Calculated properties

[HSE06 hybrid DFT] cubic WNi3 (space group Pm-3n): density of states within about 0.2 eV of the Fermi level = 0.245 states/eV per atom, shear modulus (Hill average) = 77.59 GPa, Young's modulus (Hill average) = 212.5 GPa, elastic constant C11 = 515.5 GPa, elastic constant C12 = 148.5 GPa, elastic constant C44 = 39.77 GPa
[vdW-DF2] tetragonal Sr2InAg4Ga3 (space group P-4m2): density of states within about 0.2 eV of the Fermi level = 0.493 states/eV per atom
[GGA-PBEsol] trigonal Y2Pt4MgGa (space group P-3m1): density of states within about 0.2 eV of the Fermi level = 0.427 states/eV per atom
[DFT-LDA] NiPt6In (space group P4/mmm), +2% biaxial strain in the (100) plane: density of states within about 0.2 eV of the Fermi level = 1.293 states/eV per atom
[r2SCAN meta-GGA] monoclinic Ca2Pt2GaSn3 (space group Cm), under 1.5 GPa: density of states within about 0.2 eV of the Fermi level = 0.287 states/eV per atom
[TASK] B1 uranium monoarsenide: density of states within about 0.2 eV of the Fermi level = 2.127 states/eV per atom, mean Fermi velocity = 1.185 10⁵ m/s, spin polarisation near the Fermi level = 88.45 %, largest spin moment on one atom = 2.489 μB [experimental value: ordered moment 2.2 μB (NaCl type, for U, low-temperature f1A magnetic phase, neutron diffraction)]
[HSE06 hybrid DFT] orthorhombic Ru3NiAl4 (space group Cmmm): density of states within about 0.2 eV of the Fermi level = 0.274 states/eV per atom
[HSE06 hybrid DFT] orthorhombic In2Al2NAs3 (space group Amm2) (remark: doubtful: the average over energy may be far from the value at the Fermi level itself, and can even change the other way): density of states within about 0.2 eV of the Fermi level = 0.059 states/eV per atom
[r2SCAN meta-GGA] hexagonal NbNiAs (space group P-62m): density of states within about 0.2 eV of the Fermi level = 0.591 states/eV per atom, shear modulus (Hill average) = 68.95 GPa, Young's modulus (Hill average) = 185.3 GPa, elastic constant C11 = 291.0 GPa, elastic constant C12 = 125.4 GPa, elastic constant C13 = 176.4 GPa
[TPSS] NiAs-type aluminium arsenide (space group P63/mmc): density of states within about 0.2 eV of the Fermi level = 0.206 states/eV per atom, mean Fermi velocity = 6.328 10⁵ m/s
[GGA-PBEsol] NpIr2Si2 (space group P4/nmm), +1.5% uniaxial strain along [001] (remark: not the ground state): density of states within about 0.2 eV of the Fermi level = 1.879 states/eV per atom, spin polarisation near the Fermi level = 74.31 %, largest spin moment on one atom = 3.309 μB, energy relative to the unstrained cell = 2.385 meV/atom, uniaxial stress, positive in tension = 2.976 GPa
[GGA-PBEsol] rhombohedral Zr2NbMo3 (space group R-3m): density of states within about 0.2 eV of the Fermi level = 0.675 states/eV per atom, shear modulus (Hill average) = 60.51 GPa, Young's modulus (Hill average) = 163.9 GPa, elastic constant C11 = 277.5 GPa, elastic constant C12 = 153.1 GPa, elastic constant C13 = 138.1 GPa
[r2SCAN meta-GGA] tetragonal TaAgCu (space group P4/nmm), ε_[100] = -1%, uniaxial: density of states within about 0.2 eV of the Fermi level = 0.382 states/eV per atom, energy relative to the unstrained cell = 1.042 meV/atom, uniaxial stress, positive in tension = -2.152 GPa
[r2SCAN meta-GGA] MnP-type molybdenum monoarsenide, +1.5% uniaxial deformation along [010], cell otherwise fixed: density of states within about 0.2 eV of the Fermi level = 0.553 states/eV per atom, energy relative to the unstrained cell = 2.789 meV/atom, uniaxial stress, positive in tension = 3.479 GPa
[mBEEF] orthorhombic Co3Ge (space group Cmcm), treated as non-magnetic: density of states within about 0.2 eV of the Fermi level = 1.683 states/eV per atom
[GW (G₀W₀@PBEsol)] tetragonal HfTe (space group P4/nmm): density of states within about 0.2 eV of the Fermi level = 0.640 states/eV per atom, mean Fermi velocity = 3.565 10⁵ m/s
[HSE06 hybrid DFT] orthorhombic Pd3Cu3Sn2 (space group Pmmm), same cell size and shape as Ni3Cu3Sn2: density of states within about 0.2 eV of the Fermi level = 0.305 states/eV per atom
[vdW-DF-cx] AlB2-type CrB2 (space group P6/mmm), -1.5% biaxial strain in the (0001) plane: density of states within about 0.2 eV of the Fermi level = 0.731 states/eV per atom, mean Fermi velocity = 2.937 10⁵ m/s, spin polarisation near the Fermi level = 47.66 %, largest spin moment on one atom = 0.735 μB [experimental value: unstrained CrB2 (hexagonal C32 (AlB2-type), P6/mmm): ordered moment 0.5 μB (single crystal, for Cr, neutron scattering)]
[TASK] tetragonal WPd3Cu2 (space group P4/mmm), +2% (001) biaxial strain: density of states within about 0.2 eV of the Fermi level = 0.476 states/eV per atom
[BEEF-vdW] hexagonal Ti2AlN (space group P63/mmc), ε_[0001] = +1.6%, uniaxial: density of states within about 0.2 eV of the Fermi level = 0.484 states/eV per atom
[r2SCAN meta-GGA] Au4AgAl (space group C2/m), on the lattice of Au4AgSn: density of states within about 0.2 eV of the Fermi level = 0.311 states/eV per atom
[OFR2] tetragonal HfRhCuZn (space group I-4m2), same cell size and shape as HfRhPtZn: density of states within about 0.2 eV of the Fermi level = 0.644 states/eV per atom, mean Fermi velocity = 2.910 10⁵ m/s
[GGA-PBEsol] rhombohedral Ir3Au2 (space group R-3m): density of states within about 0.2 eV of the Fermi level = 1.012 states/eV per atom
[rVV10] monoclinic VReS4 (space group Cm), under 4 GPa: density of states within about 0.2 eV of the Fermi level = 0.399 states/eV per atom